Computed values

* tetragonal Zr4PdAg (P4/mmm), neutral vacant Zr site (12-fold site), 24-atom simulation cell, with respect to the elemental phases: DFT-PBEsol defect formation energy 2.91 eV
* rhombohedral Ca2Pd3Au (R-3m), neutral vacant Ca site, 24-atom simulation cell, with respect to the elemental phases: rMS-RPBEl defect formation energy 1.84 eV
* tetragonal Pt4AuCu (P4/mmm), (110)-oriented surface, 7.8 Å thick: DFT-HSE06 calculated band gap 0.00 eV
* rhombohedral Sr3TaNbO8 (R3m): DFT-PBEsol median energy of the optical transitions 8.393 eV
* chalcopyrite CuInTe2: r2SCAN0 calculated widest gap near the Fermi level 1.855 eV, calculated gap between filled and empty levels 1.855 eV; vs experiment: band gap 0.95 eV (chalcopyrite, 298 K)
* trigonal V2AlF9 (P-3m1), Co at the vanadium position, 1 out of 6: BEEF-vdW (remark: doubtful: the moment doesn't fit the electron count, so bands are partly filled on this k-mesh) net spin moment of the cell 12.13 μB, largest spin moment on one atom 2.754 μB
* monoclinic AlGaSn2Te2 (P2/m): rVV10 volume 33.8 Å³/atom
* cubic LaAg5 (F-43m), neutral La on the Ag site (16-fold site), 24 atoms per supercell: DFT (LDA) density of states within about 0.4 eV of the Fermi level 0.565 states/eV per atom
* tetragonal Fe4CoGa (P4/mmm), (101)-oriented surface, 10.8 Å thick: DFT-r2SCAN work function 4.03 eV
* hexagonal ScNi2Al3 (P6_3/mmc), neutral Al on the Ni site, 48-atom simulation cell, with respect to the elemental phases: PET-OMat-S (machine-learned potential) defect formation energy 0.76 eV
* tetragonal Cu2HgSnS4 (I-42m), Ge at the Cu position, 1 out of 8: DFT-HSE06 calculated widest gap near the Fermi level 0.583 eV, calculated gap between filled and empty levels 0.000 eV; vs experiment: undoped Cu2HgSnS4 (I-42m): band gap 0.9 eV (powder, diffuse reflectance)
* Bi10Te3 (R-3m), neutral Bi-on-Te antisite (6-fold site), 52-atom cell, Bi-rich: DFT-r2SCAN (remark: doubtful: it includes the strain energy of another functional's geometry) defect formation energy 0.34 eV
* tetragonal YZrBi (P4/nmm), (100)-oriented surface, 10.8 Å thick: DFT-PBEsol surface energy 1.35 J/m2
* In3N2P (R3): DFT-HSE06 calculated gap between filled and empty levels 0.065 eV
* orthorhombic NiCu5Al6 (Cmmm), (010)-oriented surface, 12.3 Å thick: v2-sregTM density of states within about 0.2 eV of the Fermi level 0.229 states/eV per atom
* hexagonal Mg4IrRhSn2 (P-6m2), neutral Rh on the Ir site, 32 atoms per supercell: BEEF-vdW density of states within about 0.4 eV of the Fermi level 0.388 states/eV per atom